Calculated properties

With revPBE+D3, we obtain for CoSb3 (cobalt antimonide) (space group Im-3) a speed of sound for longitudinal waves of 4.83 km/s, a shear sound velocity of 2.86 km/s and a Θ_D of 333 K. When it is measured, the longitudinal speed of sound is 4.59 km/s (skutterudite, 298 K, 99.5% dense), the transverse speed of sound is 2788 m/s, or 2.788 km/s and the Debye temperature is 307 K (skutterudite).

Calculations on rock-salt CaS (space group Fm-3m) with MS2 yield a ΔH_f of -2.3 eV/atom. As measured, CaS (Fm-3m) has a formation enthalpy of -480 kJ/mol (298 K).

Calculations on HgIn2Se4 (space group I-4) with r2SCAN meta-GGA yield an a-axis length of 5.944 angstrom and a c of 11.655 angstrom. Experimentally, it has a = 5.76, c = 11.8 Å.

With G₀W₀@r2SCAN, plus r2SCAN's shift by spin-orbit coupling, we obtain for 2H-MoSe2 (geometry: r2SCAN-rVV10) a calculated minimum direct energy gap of 1.71 eV. In the lab, MoSe2 (P63/mmc) shows a smallest direct gap of 1.69 eV (2H, single crystal, 77 K, A exciton series limit, E perpendicular to c, exciton absorption series).

Calculations on EuB6 (space group Pm-3m) with LAK yield a ΔH_f of -0.5 eV/atom.

Calculations on CsOs2O6 (cesium osmium oxide) (space group Fd-3m) with DFT-LDA yield a ΔH_f of -1.6 eV/atom.

With r2SCAN meta-GGA, we obtain for ThOSe (space group P4/nmm) a calculated energy band gap of 1.2 eV. Measurements on it find a band gap of 1.65 eV (single crystal, single-crystal optical absorption).

Calculations on cubic Laves phase LuIr2 with rVV10 yield a mean atomic volume of 18 Å3/atom. In the lab, it shows a volume of 17.18 Å³/atom (diffraction).

Calculations on rock-salt LaSb (space group Fm-3m) with revPBE+D3 yield an a-axis length of 6.439 angstrom. Experimentally, it has a = 6.48 Å (NaCl type (B1)).

With CAM-B3LYP, we obtain for γ-CuBr (space group F-43m) (on the r2SCAN structure) a calculated energy band gap of 5.1 eV. Measurements on CuBr (F-43m) find a band gap of 3.05 eV (zinc blende, 298 K).

With OFR2, we obtain for Ru a shear modulus of a randomly oriented polycrystal of 210 GPa, an isotropic modulus of elasticity E of 523 GPa, an aggregate Poisson's ratio of 0.247, an elastic constant C11 of 615 GPa, an elastic constant C12 of 203 GPa and an elastic constant C13 of 192 GPa. Measurements on it find a shear modulus of 173 GPa (hcp, 298 K, annealed), a Young's modulus of 414 GPa (static), a Poisson's ratio of 0.251 (hcp), a C11 of 576.3 GPa, a C12 of 188 GPa (hcp, 300 K) and a C13 of 168.2 GPa (hcp, single crystal, 298 K, adiabatic).

With r2SCAN+D4, we obtain for orthorhombic Fe7C3 (space group Pnma) a shear modulus of a randomly oriented polycrystal of 93.7 GPa, an isotropic modulus of elasticity E of 250 GPa, an aggregate Poisson's ratio of 0.336, an elastic constant C11 of 373 GPa, an elastic constant C12 of 179 GPa and an elastic constant C13 of 181 GPa.

With HSE06 hybrid DFT, we obtain for claudetite (As2O3) (space group P21/c) a ΔH_f of -1.2 eV/atom. Measurements on it find a formation enthalpy of -1.357 eV/atom (298.15 K, critical compilation of thermochemical measurements).

With revPBE, we obtain for alpha-Ta2C (space group P-3m1) an a-axis length of 3.132 angstrom and a c of 4.978 angstrom. As measured, Ta2C (P-3m1) has a = 3.1, c = 4.93 Å (hexagonal).

Calculations on Fe2TiO4 (iron titanium oxide) (space group Imma) with vdW-DF-cx yield a net spin moment of 0.0 Bohr magnetons per atom. As measured, Fe2TiO4 (ulvöspinel, Fd-3m) has a saturation moment per atom of 0.029 μB (in a saturating field, approximate; weak net moment of a nominal antiferromagnet).

With vdW-DF3-opt2, we obtain for YNi2B2C (space group I4/mmm) a bulk modulus of 192 GPa. As measured, it has a bulk modulus of 180 GPa (body-centred tetragonal borocarbide, single crystal, resonant ultrasound spectroscopy).